Simulation summary

With PET-OMAD-S (machine-learned potential), we obtain for MgZr2As2 [P4/mbm] an elastic constant C44 of 90.03 GPa and a Poisson's ratio (Hill average) of 0.230.
Calculations on ordered Sn0.5Si0.25Ge0.25O2 [I-4m2] with HSE06 yield an elastic constant C44 of 73.80 GPa, a Poisson's ratio (Hill average) of 0.324, a longitudinal speed of sound in a polycrystal of 7.550 km/s, a transverse speed of sound in a polycrystal of 3.851 km/s and an elastic Debye temperature of 578.6 K.
With PET-MAD-S 1.6 (machine-learned potential), we obtain for Ba6Mg6In4GaGe [P-62m] an elastic constant C44 of 23.78 GPa, a highest zone-centre vibration of the computed cell of 189.4 cm⁻¹, an energy of mixing from Ba3Mg3In2Ga and Ba3Mg3In2Ge in the P-62m structure of -1.212 meV/atom, a Poisson's ratio (Hill average) of 0.290, a longitudinal speed of sound in a polycrystal of 3.208 km/s and a transverse speed of sound in a polycrystal of 1.745 km/s.
With EAM (force field), we obtain for WPt5Cu4 [P4/mmm] an elastic constant C44 of 79.73 GPa, a Poisson's ratio (Hill average) of 0.376, a longitudinal speed of sound in a polycrystal of 3.909 km/s, a transverse speed of sound in a polycrystal of 1.743 km/s and an elastic Debye temperature of 245.5 K.
Calculations on Fe5Pt4Pd [P4/mmm] with PET-OMat-S (machine-learned potential) yield an elastic constant C44 of 179.7 GPa, a Poisson's ratio (Hill average) of 0.179, a longitudinal speed of sound in a polycrystal of 4.853 km/s, a transverse speed of sound in a polycrystal of 3.034 km/s and an elastic Debye temperature of 422.8 K.
With PET-OMAD-S (machine-learned potential), we obtain for BeCu2Cl4 [I-42m] an elastic constant C44 of 20.57 GPa, a Poisson's ratio (Hill average) of 0.328, a longitudinal speed of sound in a polycrystal of 3.877 km/s, a transverse speed of sound in a polycrystal of 1.960 km/s and an elastic Debye temperature of 243.5 K.
Calculations on Y2ZrRh3 [P-3m1] with PET-OMat-S (machine-learned potential) yield an elastic constant C44 of 35.25 GPa, a Poisson's ratio (Hill average) of 0.366, a longitudinal speed of sound in a polycrystal of 4.521 km/s, a transverse speed of sound in a polycrystal of 2.078 km/s and an elastic Debye temperature of 259.4 K.
With r2SCAN, we obtain for YNpSb2 [P4/mmm] (remark: doubtful) an elastic constant C44 of 23.13 GPa and a Poisson's ratio (Hill average) of 0.243.
Calculations on LaRhNP [P4/nmm] with PET-MAD-S 1.6 (machine-learned potential) yield an elastic constant C44 of 76.38 GPa, a Poisson's ratio (Hill average) of 0.279, a longitudinal speed of sound in a polycrystal of 5.728 km/s, a transverse speed of sound in a polycrystal of 3.171 km/s and an elastic Debye temperature of 419.5 K.
With SevenNet-0 (machine-learned potential), we obtain for Pt4Ni5 [I4/mmm] an elastic constant C44 of 128.4 GPa, a Poisson's ratio (Hill average) of 0.356, a longitudinal speed of sound in a polycrystal of 4.568 km/s, a transverse speed of sound in a polycrystal of 2.158 km/s and an elastic Debye temperature of 307.1 K.
Calculations on TiNbVIr [F-43m] with PBEsol yield an elastic constant C44 of 83.88 GPa, a Poisson's ratio (Hill average) of 0.313, a longitudinal speed of sound in a polycrystal of 5.707 km/s, a transverse speed of sound in a polycrystal of 2.979 km/s and an elastic Debye temperature of 405.8 K.
With PBEsol, we obtain for Rb2KTaNb2O9 [P3m1] an elastic constant C44 of 28.83 GPa, a highest zone-centre vibration of the computed cell of 861.7 cm⁻¹, an energy of mixing from Rb2KNb3O9 and Rb2KTa3O9 in the P3m1 structure of 2.261 meV/atom, a Poisson's ratio (Hill average) of 0.371, a longitudinal speed of sound in a polycrystal of 5.319 km/s and a transverse speed of sound in a polycrystal of 2.408 km/s.
Calculations on Zr2Ta3C5 [I4/mmm] with MACE-MPA-0 (machine-learned potential) yield an elastic constant C44 of 191.2 GPa, a Poisson's ratio (Hill average) of 0.234, a longitudinal speed of sound in a polycrystal of 7.446 km/s, a transverse speed of sound in a polycrystal of 4.386 km/s and an elastic Debye temperature of 634.2 K.
Calculations on Hf6GaBi2 [P-62m] with SevenNet-l3i5 (machine-learned potential) (remark: doubtful: it relaxed to a cell whose proportions differ from the given one's by over 8%) yield an elastic constant C44 of 47.69 GPa, a Poisson's ratio (Hill average) of 0.358, a longitudinal speed of sound in a polycrystal of 3.250 km/s, a transverse speed of sound in a polycrystal of 1.528 km/s and an elastic Debye temperature of 181.7 K.
Calculations on Mg4Pd2Ag3 [P-3m1] with MACE-MPA-0 (machine-learned potential) yield an elastic constant C44 of 22.25 GPa, a Poisson's ratio (Hill average) of 0.359, a longitudinal speed of sound in a polycrystal of 3.837 km/s, a transverse speed of sound in a polycrystal of 1.798 km/s and an elastic Debye temperature of 232.2 K.
Calculations on AgCuZn2 [R-3m] with MACE-MPA-0 (machine-learned potential) yield an elastic constant C44 of 28.46 GPa, a Poisson's ratio (Hill average) of 0.355, a longitudinal speed of sound in a polycrystal of 3.962 km/s, a transverse speed of sound in a polycrystal of 1.878 km/s and an elastic Debye temperature of 256.0 K.
Calculations on Y3C2 [R-3m] with SevenNet-l3i5 (machine-learned potential) yield an elastic constant C44 of 15.20 GPa, a Poisson's ratio (Hill average) of 0.290, a longitudinal speed of sound in a polycrystal of 4.804 km/s, a transverse speed of sound in a polycrystal of 2.613 km/s and an elastic Debye temperature of 312.8 K.
Calculations on WIr8 [I4/mmm] with PET-MAD-S 1.6 (machine-learned potential) yield an elastic constant C44 of 216.1 GPa, a Poisson's ratio (Hill average) of 0.222, a longitudinal speed of sound in a polycrystal of 4.901 km/s, a transverse speed of sound in a polycrystal of 2.928 km/s and an elastic Debye temperature of 396.1 K.
Calculations on Rh2NiInB [P4/mmm] with HSE06 yield an elastic constant C44 of 72.16 GPa, a Poisson's ratio (Hill average) of 0.300, a longitudinal speed of sound in a polycrystal of 5.805 km/s, a transverse speed of sound in a polycrystal of 3.101 km/s and an elastic Debye temperature of 438.6 K.
Calculations on CaRuSn [P4/nmm] with PET-OMAD-S (machine-learned potential) yield an elastic constant C44 of 8.60 GPa, a Poisson's ratio (Hill average) of 0.317, a longitudinal speed of sound in a polycrystal of 3.785 km/s, a transverse speed of sound in a polycrystal of 1.958 km/s and an elastic Debye temperature of 229.4 K.
With MACE-MPA-0 (machine-learned potential), we obtain for RuNbO4 [P-421m] an elastic constant C44 of 69.94 GPa, a Poisson's ratio (Hill average) of 0.355, a longitudinal speed of sound in a polycrystal of 7.322 km/s, a transverse speed of sound in a polycrystal of 3.468 km/s and an elastic Debye temperature of 514.1 K.
Calculations on Co4Cu [R-3m] with SevenNet-0 (machine-learned potential) yield an elastic constant C44 of 13.11 GPa, a Poisson's ratio (Hill average) of 0.420, a longitudinal speed of sound in a polycrystal of 5.453 km/s, a transverse speed of sound in a polycrystal of 2.026 km/s and an elastic Debye temperature of 307.2 K.
Calculations on InN [P42/mnm] with r2SCAN yield an elastic constant C44 of 45.73 GPa, a Poisson's ratio (Hill average) of 0.337, a Vickers hardness (empirical estimate) of 7.164 GPa, a longitudinal speed of sound in a polycrystal of 5.434 km/s, a transverse speed of sound in a polycrystal of 2.693 km/s and an elastic Debye temperature of 354.6 K. In experiments on InN (P63mc), the nanoindentation hardness is 8.8 GPa (295 K, nanoindentation on the basal faces) and the Debye temperature is 660 K (calorimetric, fit over narrow temperature range, heat capacity Debye fit).
With PBEsol, we obtain for NbAuSe2 [P63/mmc] an elastic constant C44 of 19.17 GPa, a Poisson's ratio (Hill average) of 0.321, a longitudinal speed of sound in a polycrystal of 4.062 km/s, a transverse speed of sound in a polycrystal of 2.085 km/s and an elastic Debye temperature of 253.9 K.